P4SeO7 (P-1) (at 8 GPa) was studied in rev-vdW-DF2 (remark: doubtful), where its directional harmonic mean hole mass ⟨1/mh*⟩⁻¹ equals 1.497 m_0. LaMn2Si2N (Cmmm) (uniaxial strain ∥ [100]: -0.5%) was studied in DFT-PBEsol, where its largest N–ligand distance in the first coordination shell equals 1.971 angstrom and its average Poisson strain equals 0.097 %. NaClF (I4/mmm) (-1.6% biaxial strain in the (110) plane) was studied in DFT-HSE06 (remark: doubtful: the cell may not be fully relaxed), where its computed band gap Eg equals 3.72 eV. Within mTASK, Zr2Ag (Cmmm) is found to have a computed band gap Eg of 0.00 eV. CsCl-type cobalt monosilicide (Pm-3m) (uniaxial strain ∥ [001]: +1.6%) was studied in GW (G0W0@PBEsol), where its near-Fermi-level density of states (DOS, window half-width ≈ 0.2 eV) equals 0.760 states/eV per atom and its degree of spin polarisation around EF equals -53.40 %. When unstrained LaFeO3 (Pnma) is measured, the volume is 12.10 Å³/atom (50 K, diffraction). LaFeO3 (lanthanum ferrite) (Imma) ((001) in-plane biaxial strain of +1.6%) was studied in DFT-r2SCAN, where its volume equals 12.5 Å3/atom. Within DFT-r2SCAN, Ti2CoSi2 (P4/mbm) is found to have a formation energy of -0.74 eV/atom. Within DFT (LDA), BiSb5Se6Te3 (P3m1) (remark: doubtful: it includes the strain energy of another functional's geometry) is found to have a formation energy of -0.18 eV/atom.